phonons alone in r²SCAN, at 300 K predicts that Ti3B4 (titanium boride) [Immm, orthorhombic] has a mean free path of electrons at 300 K in r2SCAN, with any correction for spin-orbit coupling of 11.9 nm and a phonon-limited resistivity at 300 K in r2SCAN, with any correction for spin-orbit coupling of 13.03 μΩ cm.
r²SCAN, intrinsic part, bands filled at 300 K gives SrIr2GaSi (strontium iridium gallium silicide) [P4/nmm, tetragonal] a spin Hall conductivity in r2SCAN with the spin along its own flow of 86 ħ/e S/cm and a spin Hall conductivity in r2SCAN of 514 ħ/e S/cm.
DFT (r2SCAN) gives SrSn3Se4 (strontium tin selenide) [Pm, monoclinic] a shear modulus of 15 GPa and a Young's modulus of 37 GPa.
r²SCAN+rVV10 gives Mg2Se4Si [Pnma, orthorhombic] a formation energy of -1.08 eV/atom.
DFT (r2SCAN) predicts that intermetallic HfTi2Sn [Cmcm, orthorhombic] has a spin polarisation of the current, negative for the minority spin of 0.00 %, a lowest plasma frequency of any direction of 1.14 eV, a highest plasma frequency of any direction of 1.81 eV, a resistivity times mean free path of 47.6 10⁻¹⁶ Ω m², a resistivity times mean free path, along the best axis of 36.5 10⁻¹⁶ Ω m² and a resistivity times mean free path, along the worst axis of 76.2 10⁻¹⁶ Ω m².
DD-RSH-CAM with spin-orbit coupling gives fluorite CdF2 [Fm-3m, cubic] a computed band gap of 8.34 eV. Measurements on it find a band gap of 8.0 eV (cubic fluorite).
DFT (r2SCAN) gives the (110) surface of LiRhHfO4 (lithium rhodium hafnium oxide) [Imma, orthorhombic] a surface energy of 1.38 J/m2.
r²SCAN+U gives Tb2V2O7 (terbium vanadium oxide) [Fd-3m, cubic] a bulk modulus of 214 GPa.
DFT (r2SCAN) gives Ho3RuC4 (holmium ruthenium carbide) [C2/m, monoclinic] a bulk modulus of 166 GPa.
DFT (r2SCAN) predicts that the (10-13) surface of TiVB4 (titanium vanadium boride) [P6/mmm, hexagonal] has a surface energy of 3.12 J/m2.
DFT (r2SCAN) predicts that CuAu-ordered In0.5Al0.5As has a net magnetic moment of 0.00 μB/atom.
G0W0 with spin-orbit coupling predicts that ordered Ga0.25Al0.75N [Pmn2_1, orthorhombic] has a computed band gap of 5.59 eV. In the lab, Ga0.25Al0.75N (alloy, wurtzite, P63mc) shows a band gap of 5.25 eV (film, 300 K, deep-UV photoluminescence).
Boltzmann equation in r²SCAN+U gives CrF3 (chromium fluoride) [R-3c, rhombohedral] a mean width of the phonons, as a share of their frequency, in r2SCAN+U at 300 K of 1.1 %.
Boltzmann equation in r²SCAN gives ordered In0.5Ga1.5O3 [Cm, monoclinic] a share of the lattice thermal conductivity that is tunnelling between modes at 300 K by the Boltzmann equation in r2SCAN of 10.00 %, a ratio of the best direction's lattice thermal conductivity to the worst's at 300 K by the Boltzmann equation in r2SCAN of 2.62, a lattice thermal conductivity in its worst direction at 300 K by the Boltzmann equation in r2SCAN of 2.21 W/(m K), a mean width of the phonons, as a share of their frequency, at 300 K by the Boltzmann equation in r2SCAN of 2.80 %, a mean lattice thermal conductivity at 300 K by the Boltzmann equation in r2SCAN of 3.95 W/(m K) and a mean lattice thermal conductivity in r2SCAN at 300 K in grains of 20 nm of 2.34 W/(m K).
hybrid DFT (HSE06) gives Dy2Zr2O7 (dysprosium zirconium oxide) [Fd-3m, cubic] (remark: 4f levels left out) a computed band gap of 4.41 eV.
phonons at Γ and the response to a field (r²SCAN+rVV10) gives Ba2ZnSb2 (barium zinc antimonide) [Ibam, orthorhombic] a static permittivity, as AMSET was given it of 18.7 and a polar phonon's effective energy of 17 meV.